First-principles data

HfAu$_{4}$Si [Cmmm]; hybrid DFT (HSE06); calculated band gap: 0.00 eV
TlZnInCl6 [P312]; PET-MAD-S 1.6 (machine-learned potential); shear modulus (Hill average): 8.32 GPa; Young's modulus (Hill average): 22.14 GPa; elastic constant C11: 44.44 GPa; elastic constant C12: 21.09 GPa; elastic constant C13: 14.48 GPa; elastic constant C33: 22.33 GPa
hexagonal diamond Si [P63/mmc], +2% biaxial strain in the (11-20) plane; spline MEAM (force field); volume: 20.4 Å³ per atom [lab value: unstrained Si (Fd-3m): volume 20.02 Å³/atom (diffraction)]
SrAl2Se4 [P4/nbm]; MACE-MPA-0+D3(BJ) (machine-learned potential); formation energy: -1.29 eV per atom
LiCuF$_{2}$ [R-3m]; DD-r2SCANH; calculated band gap: 4.59 eV
TaV$_{2}$SiC$_{4}$ [P3m1]; PET-OMAD-S (machine-learned potential); volume: 11.7 Å³ per atom
HfPd$_{2}$Zn [P6$_{3}$/mmc]; GAM; formation energy: -0.35 eV per atom
rock-salt LaO [Fm-3m], under biaxial strain of +1.5% in the (001) plane; rVV10; density of states within about 0.2 eV of the Fermi level: 0.562 states/eV per atom; mean Fermi velocity: 6.398 10⁵ m/s; energy relative to the unstrained cell: 6.002 meV/atom; mean in-plane stress, positive in tension: 3.690 GPa
In$_{3}$Al$_{4}$P$_{6}$As [R3m]; DFT (LDA); calculated band gap: 1.14 eV
AcRhH$_{6}$ [R-3m], under biaxial strain of -1% in the (0001) plane; PET-OMat-S+D3(BJ) (machine-learned potential) (remark: without LO-TO splitting); highest zone-center phonon frequency: 1948 cm⁻¹
L21 MnCo$_{2}$Sn, +3.38% [110]/[001] shear strain; PET-OMat-S (machine-learned potential); energy relative to the unstrained cell: 5.318 meV/atom; shear stress: 3.745 GPa
Ca$_{7}$MgSi$_{4}$ [P-43m]; DFT (r2SCAN); formation energy: -0.48 eV per atom
YGdAl4 [F-43m]; SOGGA; volume: 19.8 Å³ per atom
NbPd2Al [P4/mmm], at 2 GPa; DFT-PBEsol; volume: 14.7 Å³ per atom
L12 Mn$_{3}$Ge [Pm-3m], under biaxial strain of +1% in the (001) plane; DFT (r2SCAN); lowest optical phonon at the zone centre (negative if imaginary): 176.5 cm⁻¹
Sn$_{3}$Si$_{11}$ [R3m], constrained to the Ge$_{3}$Si$_{11}$ lattice; DFT (r2SCAN); density of states within about 0.4 eV of the Fermi level: 0.076 states/eV per atom